Simulation summary

[PBEsol] monoclinic Y4P4TeSe3 in No. 8: volume = 21.1 Å³ per atom
[SevenNet-0 (machine-learned potential)] hexagonal AgScO2 in No. 194: volume = 14.2 Å³ per atom
[MACE-MPA-0 (machine-learned potential)] orthorhombic Ga2Hf in No. 65: volume = 17.6 Å³ per atom [expt.: Ga2Hf (I41/amd): volume = 17.36 Å³/atom (diffraction)]
[MACE-MPA-0 (machine-learned potential)] monoclinic RuTaTi4 in No. 12: volume = 16.2 Å³ per atom
[r2SCAN] hexagonal RuNbGe in No. 187: volume = 15.4 Å³ per atom
[PBEsol] monoclinic Ni2CoFe9Mn3 in No. 8 (remark: doubtful): volume = 10.2 Å³ per atom
[AM05] orthorhombic Mn2SrSi2 in No. 69: volume = 16.9 Å³ per atom
[r²SCAN+SOC] trigonal AgPt8 in No. 162: volume = 15.4 Å³ per atom
[PBEsol] monoclinic AlSc4YN6 in No. 12: volume = 11.3 Å³ per atom
[r2SCAN] monoclinic Mo2Ta6Hf in No. 12: volume = 17.8 Å³ per atom
[OFR2] tetragonal Pt2Rh in No. 141: volume = 14.6 Å³ per atom
[PBEsol] WAgCu in I4mm: volume = 14.5 Å³ per atom
[PET-MAD-S 1.6 (machine-learned potential)] tetragonal Ag2CaSr in No. 123: volume = 27.1 Å³ per atom
[PET-OMat-S (machine-learned potential)] tetragonal GeSi3 in No. 122: volume = 21.1 Å³ per atom
[PBEsol] orthorhombic HgCd3S4 in No. 31: volume = 24.9 Å³ per atom
[r2SCAN] orthorhombic PtPd2Ge2 in No. 36: volume = 15.9 Å³ per atom
[r²SCAN+D4] monoclinic CdSr2TeO6 in No. 12: volume = 13.7 Å³ per atom
[PET-OMat-S (machine-learned potential)] orthorhombic TiHf3C4 in No. 64: volume = 12.7 Å³ per atom
[LDA] monoclinic PdPtSe4 in No. 12: volume = 19.5 Å³ per atom
[PBEsol] orthorhombic K5H4F in No. 71: volume = 21.1 Å³ per atom
[r2SCAN] Au2AgZn in R-3m: volume = 16.7 Å³ per atom
[r2SCAN] orthorhombic NiCr2B2 in No. 71: volume = 8.7 Å³ per atom
[PET-OMat-S (machine-learned potential)] monoclinic Sn2Rh2YMg in No. 12: volume = 20.4 Å³ per atom
[rev-vdW-DF2] Bi2Se3 in P-3m1: volume = 29.8 Å³ per atom [expt.: Bi2Se3 (R-3m): volume = 28.38 Å³/atom (diffraction)]